r²SCAN predicts that HfP2Pd2 (P-3m1) has a ρ_calc of 9.204 g cm⁻³, a mean nearest-neighbour distance of 2.435 Å, a cell length a of 3.900 Å, a lattice constant c of 6.209 Å and an average distance from the Hf site to its 6 nearest neighbors of 2.689 Å.
HSE06 predicts that CuMgZn (Pm) has an E_form of -0.07 eV atom⁻¹.
PET-OMat-S+D3(BJ) (machine-learned potential) predicts that Bi2S2Se (R-3m) (remark: without LO-TO splitting) has an ω_max(Γ) of 258 cm⁻¹.
MACE-MPA-0+D3(BJ) (machine-learned potential) gives GeHf2Mg2O8 (C2) a volume of 11.9 Å³ per atom.
r²SCAN gives Al2MnS2Se2 (P1) a volume of 23.5 Å³ per atom.
r²SCAN gives Pb2S2SeSn (C2/c) (remark: without LO-TO splitting) an ω_max(Γ) of 211 cm⁻¹.
HSE12s predicts that AgHg2InS4 (I-42m) has a calculated direct gap Eg,dir of 1.012 eV.
Measurements on unstrained Al2O11Si4 (P-1) find a volume of 13.06 Å³/atom (diffraction). r2SCAN+D3(BJ) predicts that pyrophyllite dehydroxylate (Al2O11Si4) (uniaxial strain ε = +0.75% along [010]) has a volume of 12.8 Å³ per atom.
HSE06 gives CdPb4S3Se2 (I4mm) ((110) plane strained biaxially by +0.75%) a volume of 27.0 Å³ per atom.
mTASK predicts that Nb2S8SnTi (P-1) (uniaxial strain ε = +1.5% along [001]) has an electronic density of states near the Fermi level (within about 0.4 eV) of 0.382 states/eV per atom.
LDA predicts that IrNbPb (F-43m) has a VRH Poisson's ratio of 0.353, a polycrystalline P-wave velocity of 4.401 km s⁻¹, a shear sound speed (polycrystalline) of 2.096 km s⁻¹ and a θD from the mean sound velocity of 259.3 K.
PBEsol predicts that SiZn4 (Im-3m) (using the Au4Si cell parameters) has an electronic density of states near the Fermi level (within about 0.2 eV) of 0.329 states/eV per atom.
PET-MAD-S 1.6 (machine-learned potential) predicts that AlBN2 (P-4m2) ((110) plane strained biaxially by -0.75%) has an E_strained − E_unstrained of 1.392 meV atom⁻¹ and a mean in-plane stress σ∥ (positive = tensile) of -3.763 GPa.
PBEsol predicts that H6Rb3Rh (Fm-3m) (-2.4% [110] uniaxial strain, lateral dimensions fixed) has a minimum optical phonon frequency ω_min at the Γ point (imaginary modes negative) of 77.76 cm⁻¹, an average high-frequency dielectric constant of 3.595 and a directionally averaged long-wavelength refractive index of 1.896.
PET-OMAD-S+D3(BJ) (machine-learned potential) gives Al4Se5S (P1) a compression modulus of 40 GPa.
PET-MAD-S 1.6 (machine-learned potential) predicts that Cs2AuBr (Fm-3m) has a volume of 40.0 Å³ per atom.
rev-vdW-DF2 gives CoGeMg (P4/nmm) ((001) plane strained biaxially by +1.5%) a volume of 15.6 Å³ per atom.
WC gives KS3Sn (P-1) ((001) plane strained biaxially by -3%) a volume of 26.5 Å³ per atom.
HISS predicts that Hf3FeCo2Pt6 (C2/m) (remark: doubtful) has a volume of 15.5 Å³ per atom.
HSE06 predicts that Fe5SiAs (P4/mmm) has a net spin moment of 1.92 μB per atom.
MS0 gives F6TiZn (Fm-3m) an E_form of -3.04 eV atom⁻¹.
HSE06 gives Cl6RbSbZn (P312) a ρ_calc of 2.805 g cm⁻³, a mean nearest-neighbour distance of 2.602 Å, a cell length a of 6.727 Å, a lattice constant c of 7.333 Å and an average distance from the Zn site to its 6 nearest neighbors of 2.488 Å.
Measurements on Fe4N (P-43m) find a volume of 10.89 Å³/atom (diffraction). MACE-MPA-0 (machine-learned potential) predicts that γ′-Fe4N has a volume of 10.8 Å³ per atom.
HSE06 gives Ga4S3Se2Te (Cm) a mean S–neighbor distance (3 nearest neighbors) of 2.338 Å and a mean Te–neighbor distance (3 nearest neighbors) of 2.640 Å.
HSE06 predicts that Pb4SSe2Te (P4mm) has a calculated direct gap Eg,dir of 0.650 eV.
SevenNet-l3i5 (machine-learned potential) predicts that AlBiO4 (Cmcm) has an E_form of -1.51 eV atom⁻¹.
LDA predicts that Cd2STe2Zn (P3m1) has a calculated energy gap of 0.00 eV.
MACE-MPA-0 (machine-learned potential) gives Cu3NCl2I (Pm) an E_form of -0.12 eV atom⁻¹.
BEEF-vdW predicts that As4Cu2GeSi (I-42m) has a volume of 21.8 Å³ per atom.
r²SCAN predicts that SnGe3Si2N8 (R-3m) has a hole conductivity effective mass (directional harmonic mean) of 0.678 m_0.
TASK gives BrCsF2 (Pnnm) a calculated energy gap of 4.51 eV.
WC predicts that MgLa2Y (P4mm) has an electronic density of states near the Fermi level (within about 0.2 eV) of 1.335 states/eV per atom and a mean magnitude of the group velocity on the Fermi surface of 2.760 10⁵ m/s.